{"compound": "CsTl2VF6", "space_group": "R-3", "method": "DFT-r2SCAN", "net magnetic moment [μB per atom]": 0.00}
{"compound": "SnSi3CGe3", "space_group": "Cm", "system": "+1.5% biaxial strain in the (010) plane, other dimensions held", "method": "DFT-PBEsol", "density of states within about 0.2 eV of the Fermi level [states/eV per atom]": 0.187, "energy relative to the unstrained cell [meV/atom]": 5.106, "mean in-plane stress, positive in tension [GPa]": 2.810}
{"compound": "Mo2FeB2", "space_group": "P4/mbm", "system": "+1% uniaxial strain along [100]", "method": "SCAN", "density of states within about 0.2 eV of the Fermi level [states/eV per atom]": 0.462, "spin polarisation near the Fermi level [%]": 2.68, "largest spin moment on one atom [μB]": 2.070}
{"compound": "BeO", "space_group": "P4_2/mnm", "system": "-1% biaxial strain in the (001) plane", "method": "PBEsol+D3", "calculated band gap [eV]": 7.21, "measured": "unstrained BeO (P63mc): band gap 10.5 eV (300 K, average over anisotropy)"}
{"compound": "Al8C3Si3", "space_group": "C2/m", "method": "DFT-PBEsol", "lattice constant a [Å]": 19.88, "lattice constant b [Å]": 3.290, "lattice constant c [Å]": 6.762, "density [g/cm³]": 2.570, "mean distance to the nearest neighbour [Å]": 2.097, "β of the conventional cell [°]": 100.8}
{"compound": "Co3S4", "space_group": "Fd-3m", "system": "+1% biaxial strain in the (001) plane", "method": "DFT-PBEsol", "density of states within about 0.4 eV of the Fermi level [states/eV per atom]": 0.622, "energy relative to the unstrained cell [meV/atom]": 1.659, "mean in-plane stress, positive in tension [GPa]": 2.081}
{"compound": "L12 MnPt3", "space_group": "Pm-3m", "system": "spins alternating (001) planes", "method": "optB88-vdW", "net magnetic moment [μB per atom]": 0.00, "measured": "MnPt3 (Pm-3m): saturation moment per atom 1.01 μB"}
{"compound": "CdZnSn2O6", "space_group": "R3", "method": "MACE-MPA-0 (machine-learned potential)", "bulk modulus [GPa]": 129}
{"compound": "ordered CdS0.5Se0.5", "space_group": "P3m1", "method": "PET-OMat-S (machine-learned potential)", "shear modulus (Hill average) [GPa]": 16.05, "Young's modulus (Hill average) [GPa]": 43.37, "elastic constant C11 [GPa]": 70.72, "elastic constant C12 [GPa]": 40.46, "elastic constant C13 [GPa]": 33.67, "elastic constant C33 [GPa]": 80.30}
{"compound": "Nb3VC3Si", "space_group": "P3m1", "system": "-3% uniaxial strain along [1-100]", "method": "DFT-PBEsol", "density of states within about 0.4 eV of the Fermi level [states/eV per atom]": 0.498}
{"compound": "In2AlAs2Sb", "space_group": "Imm2", "system": "-3% uniaxial strain along [001], other dimensions held", "method": "DFT-PBEsol", "mean distance to the nearest neighbour [Å]": 2.575, "shortest distance from Sb to its first shell of neighbours [Å]": 2.624, "longest distance from Sb to its first shell of neighbours [Å]": 2.748}
{"compound": "ordered In0.5Al0.5Sb", "space_group": "Cm", "method": "DFT-PBE", "volume [Å³ per atom]": 26.0}